Task: estimate the DFT (PBE) result for an ordered Ga0.8Al0.2N(100) slab (I-4, No. 82) (3.5 Å thin film).
Answer: calculated electronic band gap 1.1 eV
In the lab, Ga0.8Al0.2N (alloy, P63mc) shows an optical gap of 3.88 eV (film, n-type, on sapphire, from transmission cut-off near 320 nm, nominal composition, optical transmission).

Task: estimate the mBJ result for ordered CdAl0.5Ga1.5S4 (C2, No. 5) (remark: doubtful).
Answer: harmonic mean of the directional hole effective masses 0.879 m_e

Q: What does rev-vdW-DF2 give for antimony at the zirconium position in WZrSeTe3 (P3m1, No. 156) (1/4 substitution)?
A: The lattice parameter a is 3.664 Å, the unit-cell edge length c is 13.96 Å, the ⟨d⟩ from the doped site to its 6 NNs is 2.960 Å and the volumetric strain based on volume per atom is 1.243 %.

Q: What does HSE06 hybrid DFT give for a neutral sulfur-site vacancy (site 1 of 3) in Au2SnS3 (Cc, No. 9) (calculated in a cell of 36 atoms)?
A: The calculated maximum gap around the Fermi energy is 1.756 eV and the calculated energy gap between occupied and unoccupied states is 1.756 eV.

Q: What does PBE+D3(BJ) give for a neutral S interstitial in W2SSe3 (P3m1) (24-atom cell)?
A: The maximum displacement of a host atom from its unrelaxed position is 1.487 Å.

Task: estimate the MS2 result for Pb2SSe (R-3m).
Answer: calculated minimum vertical band gap 0.498 eV
As measured, PbS0.5Se0.5 (alloy, Fm-3m) has a band gap of 0.33 eV (300 K).

Task: estimate the DFT (PBEsol) result for In4Ga2P3As3 (Cm).
Answer: avg. distance from As to its 4 NNs 2.575 Å

Task: estimate the DFT (PBEsol) result for a neutral Hf-on-Ga antisite (next to 6 Ga, 2 Hf and 4 Ti) in HfTiGa4 (I-4m2) (24-atom cell).
Answer: density of electronic states g(E) within roughly 0.4 eV on either side of the Fermi level 0.452 states/eV per atom

Q: What does DFT-LDA give for In4S3 (Pnnm, No. 58)?
A: The formation energy per atom is -0.5 eV/atom.

Q: What does PET-OMAD-S+D3(BJ) (machine-learned potential) give for W2MoS5Te (Cm, No. 8)?
A: The formation energy per atom is -0.9 eV/atom.

Q: What does DFT (PBE) give for ZrMoN2 (P-6m2, No. 187)?
A: The lattice parameter a is 3.007 Å and the unit-cell edge length c is 5.639 Å.

Q: What does DFT (PBEsol) give for a neutral hafnium-site vacancy in cubic Laves phase HfW2 (calculated in a cell of 24 atoms)?
A: The density of electronic states g(E) within roughly 0.4 eV on either side of the Fermi level is 0.700 states/eV per atom.

Q: What does DFT (PBE) give for In4AsP3 (P-43m)?
A: The volumetric mass density is 4.787 g/cm³, the mean nearest-neighbour distance is 2.597 Å, the lattice parameter a is 6.014 Å and the avg. distance from P to its 4 NNs is 2.590 Å.

Q: What does DFT (PBE) give for ordered Ge0.5Sn0.5SiHfN4 (Pm, No. 6)?
A: The electron band mass is 0.38 m_e.

Q: What does PBE+D3(BJ) give for a sheet of VSnSSe3 (Cm, No. 8) (2-layer stack) (remark: doubtful)?
A: The electron work function is 5.6 eV.

Q: What does DFT-LDA give for Ag4WO4 (I4/mmm, No. 139)?
A: The formation energy per atom is -0.8 eV/atom.

Task: estimate the PBE+D3(BJ) result for phosphorus at the sulfur position (site 1 of 3) in ordered MoS1.5Se0.5 (P3m1, No. 156) (8.33% P doping).
Answer: lattice parameter a 3.192 Å, unit-cell edge length c 11.99 Å, ⟨d⟩ from the doped site to its 3 NNs 2.416 Å and volumetric strain based on volume per atom -1.185 %

Q: What does DFT (PBE) give for a ZrTa(010) slab (Cmmm, No. 65) (9.5 Å thin film) (remark: doubtful)?
A: The D(EF) is 1.502 states/eV per atom.

Q: What does PBE+D3(BJ) give for ordered W0.5Mo0.5SSe (P-6m2, No. 187)?
A: The lattice parameter a is 3.211 Å and the unit-cell edge length c is 12.46 Å.

Q: What does r2SCAN meta-GGA give for lead at the indium position (12-fold site) in LaRhIn5 (P4/mmm, No. 123) (1/20 substitution)?
A: The lattice parameter a is 4.721 Å, the unit-cell edge length c is 7.665 Å, the ⟨d⟩ from the doped site to its 12 NNs is 3.370 Å and the volumetric strain based on volume per atom is 0.790 %.

Q: What does DFT-LDA give for vulcanite cupric telluride (Pmmn, No. 59)?
A: The density of electronic states g(E) within roughly 0.2 eV on either side of the Fermi level is 0.397 states/eV per atom and the average electron speed at the Fermi level is 6.645 10⁵ m/s.

Q: What does HSE06@PBE give for ordered AgCl0.5Br0.5 (R-3m, No. 166)?
A: The calculated minimum vertical band gap is 2.052 eV.

Task: estimate the r²SCAN+rVV10 result for a ZrWN2(11-20) slab (P-6m2, No. 187) (7.3 Å thin film) (remark: doubtful: it includes the strain energy of another functional's geometry).
Answer: specific surface energy 1.2 J/m²

Q: What does DFT (PBEsol) give for B4Sb3As (P-43m, No. 215)?
A: The average volume per atom is 17 A^3/atom.